DFT results

compound, symmetry, system, theory, result, experiment
full-Heusler AlVMn2, -, -, B3LYP, spin moment per Mn atom 3.71 μB; spin moment per V atom 2.38 μB, "ordered moment = 1.5 μB (for Mn, give or take 0.3, by neutron diffraction), ordered moment = 0.9 μB (for V, by neutron diffraction)"
diopside (calcium magnesium metasilicate), -, -, BLYP, cell volume per atom 11.7 Å³/atom, "volume = 10.93 Å³/atom (10 K, diffraction)"
orthorhombic tin monosulfide, Pnma, -, HSE06+D3, lattice parameter along the a axis 10.962 Å; cell length b 3.937 Å; c 4.273 Å, "a = 11.188, b = 3.977, c = 4.318 Å (295 K, powder XRD, on the paper's own axes)"
orthorhombic ZrLa2S5, Pnma, -, BLYP, lattice parameter along the a axis 12.032 Å; cell length b 8.257 Å; c 7.641 Å, "a = 11.478, b = 8.201, c = 7.38 Å (100 K, diffraction, on the paper's own axes)"
orthorhombic NbCuCs2Se4, Fddd, -, optB88-vdW, cell volume per atom 33.4 Å³/atom, "volume = 33.39 Å³/atom (293 K, diffraction)"
LuCo3, R-3m, -, LAK, net magnetic moment μ 1.19 μB per atom, -
stibnite antimony trisulfide, -, -, SCAN, "sound velocity, longitudinal 3.14 km s⁻¹; v_T 1.64 km s⁻¹; characteristic Debye temperature Θ 176 K", Debye temperature = 310 K (orthorhombic)
B32 InLi, -, -, HSE06+D3, G (polycrystalline average) 26.5 GPa; orientation-averaged Young's modulus 67.5 GPa; isotropic Poisson's ratio 0.271; single-crystal elastic constant C11 62.9 GPa; single-crystal elastic constant C12 42.3 GPa; single-crystal elastic constant C13 42.3 GPa, "C11 = 55.89 GPa (single crystal, 293 K, ultrasonic), C12 = 41.69 GPa (single crystal, 293 K, ultrasonic)"
orthorhombic Cd4P2I3, Pbca, -, DFT (PBE), lattice parameter along the a axis 12.781 Å; cell length b 13.213 Å; c 12.894 Å, "a = 12.654, b = 12.89, c = 12.725 Å (diffraction, on the paper's own axes)"
cubic bismuth silicon oxide, I23, -, r2SCAN meta-GGA, ΔH_f -1.46 eV atom⁻¹, -
triclinic YbNaP2S6, P-1, -, "r2SCAN, corrected for spin-orbit coupling", computed VBM–CBM gap 0.00 eV, -
galena (lead sulfide), -, structure relaxed with r2SCAN+rVV10, LAK, computed VBM–CBM gap 1.03 eV, "band gap = 0.42 eV (NaCl type, 300 K, direct)"